DFT results

crystal & symmetry & case & functional & remark & net magnetization [μ_B/atom] & measured \\
\hline
B20 manganese monogermanide & - & - & optB86b-vdW & - & 1.01 & saturation moment per atom = 1 μB (cubic B20 (FeSi type), ceramic, high-field magnetisation) \\
D019 Fe$_3$Ga & P6$_3$/mmc & (10$\bar{1}$0) plane strained biaxially by +1.6% & PBEsol+SOC & - & 1.63 & - \\
Fe$_3$Al (triiron aluminide) & Fm$\bar{3}$m & (001) plane strained biaxially by +2% & HSE12s & doubtful: the cells may be in different spin or electronic states, so their differences needn't come from the stated change & 2.21 & unstrained Fe3Al (Fm-3m): saturation moment per atom = 1.3 μB \\
inverse Heusler Mn$_2$RuSn & F$\bar{4}$3m & - & PBEsol+SOC & - & 1.80 & - \\
RuTaO$_4$ (ruthenium tantalum oxide) & I4$_1$md & - & HSE06 & - & 0.17 & - \\
AuNiO2 & R-3m & - & AM05 & - & 0.17 & - \\
AlTiCe₂O₆ & R3̄, rhombohedral & - & PBEsol & - & 0.30 & - \\
Mn-Co-Al compound Mn$_2$CoAl & F$\bar{4}$3m & - & WC & - & 1.66 & saturation moment per atom = 0.5 μB (inverse Heusler) \\